{"compound": "antifluorite Li2S", "space_group": "Fm-3m", "method": "GGA-PBEsol", "bulk modulus [GPa]": 42, "experiment": "bulk modulus 52 GPa"}
{"compound": "C", "space_group": "R-3m", "method": "rev-vdW-DF2", "energy relative to the P63/mmc structure [meV/atom]": 4.74}
{"compound": "NaInF2", "space_group": "R-3m", "method": "SevenNet-l3i5 (machine-learned potential)", "bulk modulus [GPa]": 30}
{"compound": "Ca2ZnN2", "space_group": "I4/mmm", "method": "GGA-PBEsol", "electron effective mass [electron masses]": 1.24}
{"compound": "PtRuAgAl", "space_group": "F-43m", "method": "GGA-PBEsol", "density of states within about 0.2 eV of the Fermi level [states/eV per atom]": 0.932, "mean Fermi velocity [10⁵ m/s]": 3.330, "shear modulus (Hill average) [GPa]": 55.72, "Young's modulus (Hill average) [GPa]": 153.4, "Poisson's ratio (Hill average)": 0.376, "longitudinal speed of sound in a polycrystal [km/s]": 4.785}
{"compound": "zinc-blende GaN", "space_group": "F-43m", "method": "PET-OMAD-S (machine-learned potential)", "volume [Å³ per atom]": 11.4, "experiment": "GaN (P63mc): volume 11.52 Å³/atom (diffraction)"}
{"compound": "hexagonal TaB2", "system": "8 GPa", "method": "r²SCAN", "resistivity times mean free path, ρλ (in the basal plane) [10⁻¹⁶ Ω m²]": 5.717, "resistivity times mean free path, ρλ (along c) [10⁻¹⁶ Ω m²]": 5.336}
{"compound": "perovskite-type YRh3B", "space_group": "Pm-3m", "method": "GGA-PBEsol", "density of states within about 0.2 eV of the Fermi level [states/eV per atom]": 0.683, "Drude plasma energy (mean over directions) [eV]": 3.849, "resistivity times mean free path, ρλ (mean over directions) [10⁻¹⁶ Ω m²]": 11.88}
{"compound": "ZnGeN2", "space_group": "R-3m", "method": "MACE-MPA-0 (machine-learned potential)", "lowest optical phonon at the zone centre (negative if imaginary) [cm⁻¹]": -94.47}
{"compound": "InBr", "space_group": "Cmcm", "method": "LDA", "calculated band gap [eV]": 0.63, "experiment": "band gap 2.13 eV (single crystal, 2 K, wavelength-modulated absorption)"}
{"compound": "rock-salt NaF", "space_group": "Fm-3m", "method": "GLLB-SC", "calculated smallest direct gap [eV]": 12.26, "experiment": "band gap 11.6 eV (NaCl structure)"}
{"compound": "fluorite-type LuH2", "space_group": "Fm-3m", "system": "+2.25% biaxial strain in the (001) plane", "method": "vdW-DF-cx", "remark": "without LO-TO splitting", "highest zone-center phonon [cm⁻¹]": 1201, "experiment": "unstrained LuH2 (Fm-3m): highest zone-centre phonon 1200 cm⁻¹ (powder, Raman spectroscopy)"}
{"compound": "ZrVN", "space_group": "P4/nmm", "method": "PET-OMAD-S (machine-learned potential)", "lowest optical phonon at the zone centre (negative if imaginary) [cm⁻¹]": 157.8}
{"compound": "WC-type MoP", "system": "uniaxially strained by +1.6% along [0001]", "method": "PET-OMAD-S (machine-learned potential)", "energy relative to the unstrained cell [meV/atom]": 3.017, "uniaxial stress, positive in tension [GPa]": 4.318}
{"compound": "BPS4", "space_group": "I-4", "method": "PET-OMAD-S (machine-learned potential)", "volume [Å³ per atom]": 18.6, "experiment": "BPS4 (I222): volume 22.15 Å³/atom (diffraction)"}
{"compound": "TiMoSi", "space_group": "I41md", "method": "r²SCAN", "formation energy [eV per atom]": 0.18}